Calculated properties

1. In₂O₃ (P-4m2, no. 115), using the Gd₂O₃ cell parameters: GGA-PBEsol DOS within ~0.2 eV of EF 0.262 states/eV per atom
2. CdZnSn₂O₆ (R3, no. 146), uniaxial strain ∥ [11-20]: -1.5%, transverse dimensions constant: HSE06@PBE calculated min. direct gap 3.095 eV
3. TiN, -1% (001) biaxial strain: GFN1-xTB (tight binding) (remark: without LO-TO splitting) highest-frequency Γ mode without LO–TO splitting 312 cm-1
4. GeSi2 (P3m1), +1% uniaxial strain along [0001]: GGA-PBEsol volume 21.0 Å³/atom
5. ordered Si₀.₁₂₅Ge₀.₈₇₅ (Pmm2, no. 25), +0.75% shear, axes [100] and [010]: GGA-PBE calculated energy gap 0.00 eV
6. LuBiAl₂O₆ (P4/mmm, no. 123): GGA-PBEsol lowest optical phonon frequency at Γ (imaginary shown as negative) -246.2 cm-1
7. CsKAgTlCl6 (P4/nmm): PET-MAD-S 1.6 (machine-learned potential) volume 29.2 Å³/atom
8. ordered MoS₀.₅Se₁.₅ (P3m1, no. 156), +1.5% (0001) biaxial strain: RPBE calculated min. direct gap 1.032 eV
9. Ga3BAs4 (P-43m): RPBE volume 21.6 Å³/atom
10. FeSeS (Pmn21), +1.2% biaxial strain in the (100) plane: PET-OMAD-S (machine-learned potential) volume 14.7 Å³/atom
11. CaMn₄O₈ (R-3m, no. 166), -1% (0001) biaxial strain: PW91 DOS within ~0.4 eV of EF 0.380 states/eV per atom, spin polarization near EF -99.74 %, max. atomic spin moment ms 2.357 Bohr magnetons
12. OsIrTe₄ (P2/m, no. 10): rVV10 density 9.482 g/cm3, ⟨dNN⟩ 2.704 Å, lattice constant a 5.709 Å, cell parameter along the b axis 3.969 Å, c-axis lattice parameter 6.900 Å, conventional-cell β 90.04 degrees
13. Ru2Br3I3 (Amm2), -0.8% biaxial strain in the (100) plane: PBE+D3(BJ) longest Br bond length in the first coordination shell 2.551 Å, strain component in the direction normal to (100) 0.217 %
14. ordered AlP₀.₅As₀.₅ (R3m, no. 160), pressure: 4 GPa: GGA-PBEsol volume 20.7 Å³/atom
15. In₄AlP₃Sb₂ (Cm, no. 8): PET-OMat-S+D3(BJ) (machine-learned potential) (remark: without LO-TO splitting) highest-frequency Γ mode without LO–TO splitting 404 cm-1
16. Ca2MnSn2O7 (P-421m): PBE+U volume 17.5 Å³/atom
17. ordered MoS₁.₅Te₀.₅ (Imm2, no. 44), pressure: 4 GPa: vdW-DF-cx (remark: doubtful) CBM effective mass 0.61 m0
18. In₇GaAs₆Sb₂ (Pm, no. 6), +0.8% (100) biaxial strain: PET-OMat-S (machine-learned potential) E_strain 1.096 meV atom⁻¹, ⟨σ∥⟩ (tension positive) 0.708 GPa
19. WSO₆ (P4mm, no. 99): revTPSS (remark: doubtful) harmonic mean of the directional hole effective masses 1.433 m0
20. B2 YMg (Pm-3m, no. 221): PET-MAD-S 1.6 (machine-learned potential) volume 27.8 Å³/atom; vs experiment: volume 27.37 Å³/atom (diffraction)
21. MoPI (P-6m2, no. 187): optB88-vdW DOS within ~0.2 eV of EF 0.832 states/eV per atom
22. ZrSSe, sheet, using the SnSSe cell parameters: r2SCAN+rVV10 electron affinity χ 5.30 eV
23. FeNi₂Te₄ (Fd-3m, no. 227): MACE-MPA-0 (machine-learned potential) ΔHf -0.15 eV per atom
24. CSi2N4 (P21/m), -1% uniaxial strain along [010]: MACE-MPA-0 (machine-learned potential) lowest optical phonon frequency at Γ (imaginary shown as negative) -215.1 cm-1